{"compound": "orthorhombic Nb1 Rh2", "space_group": "Cmcm", "method": "HSE06", "volume [Å³/atom]": 14.8}
{"compound": "orthorhombic C1 Hf3 N2", "space_group": "Immm", "method": "r²SCAN", "volume [Å³/atom]": 11.9}
{"compound": "rhombohedral As3 B4 Ga1 Sb2", "space_group": "R3m", "method": "PET-OMat-S (machine-learned potential)", "volume [Å³/atom]": 17.9}
{"compound": "trigonal Cu2 In1 La1 O4", "space_group": "P-3m1", "method": "AM05", "volume [Å³/atom]": 16.2}
{"compound": "Lu5YO9", "space_group": "P3m1", "method": "r2SCAN+rVV10", "volume [Å³/atom]": 12.7}
{"compound": "rhombohedral Cd5 O6 Zn1", "space_group": "R32", "method": "r²SCAN", "volume [Å³/atom]": 14.7}
{"compound": "tetragonal Fr2 I5 Mo1 O1", "space_group": "I4mm", "method": "HISS", "remark": "not the ground state", "volume [Å³/atom]": 44.2}
{"compound": "trigonal Cd1 S1 Se3 Zn3", "space_group": "P3m1", "method": "Stillinger-Weber (force field)", "volume [Å³/atom]": 23.2}
{"compound": "corundum-type Ti2O3", "method": "MACE-MPA-0 (machine-learned potential)", "volume [Å³/atom]": 10.6, "expt.": "volume = 10.53 Å³/atom (diffraction)"}
{"compound": "cubic Li1 Rb1 S1", "space_group": "F-43m", "method": "PBEsol", "volume [Å³/atom]": 28.7, "expt.": "Li1 Rb1 S1 (P4/nmm): volume = 23.67 Å³/atom (diffraction)"}
{"compound": "VAu7", "space_group": "Fm-3m", "method": "r²SCAN", "volume [Å³/atom]": 17.4}
{"compound": "rhombohedral La2 Mg1 O6 Sn1", "space_group": "R-3", "method": "HSE06", "volume [Å³/atom]": 12.8}
{"compound": "monoclinic Pb4 S3 Te1", "space_group": "C2/m", "method": "PBEsol", "volume [Å³/atom]": 27.5}
{"compound": "rhombohedral Ge1 Pd2 Si1 Ti2", "space_group": "R3m", "method": "B3LYP", "volume [Å³/atom]": 17.4}
{"compound": "NaAlPb2O6", "space_group": "R3", "method": "HSE06", "volume [Å³/atom]": 12.1}
{"compound": "rhombohedral As1 Ga5 P4", "space_group": "R3m", "method": "PBEsol", "volume [Å³/atom]": 20.6}
{"compound": "h-BN", "space_group": "P63/mmc", "method": "rev-vdW-DF2", "volume [Å³/atom]": 8.9, "expt.": "volume = 9.04 Å³/atom (diffraction)"}
{"compound": "V3ReW2P6", "space_group": "P-31m", "method": "PBEsol", "volume [Å³/atom]": 13.4}
{"compound": "beta1-Cu3Al", "system": "+1% (111) biaxial strain", "method": "r²SCAN", "volume [Å³/atom]": 12.3}
{"compound": "tetragonal Al2 Fe3 Ga1", "space_group": "P4/mmm", "method": "PBEsol", "volume [Å³/atom]": 11.5}
{"compound": "HfZr2S6", "space_group": "P-31m", "method": "r2SCAN+D3(BJ)", "volume [Å³/atom]": 22.5}
{"compound": "monoclinic Br2 Cl1 In1 Sr1", "space_group": "P21/m", "system": "-1.2% (001) biaxial strain", "method": "MACE-MPA-0 (machine-learned potential)", "volume [Å³/atom]": 36.6}
{"compound": "hexagonal As1 Na3 Sb2 Sr3", "space_group": "P-62m", "method": "PBEsol", "volume [Å³/atom]": 29.7}
{"compound": "cubic C8 Pb1 Si7", "space_group": "F-43m", "method": "r²SCAN", "volume [Å³/atom]": 11.2}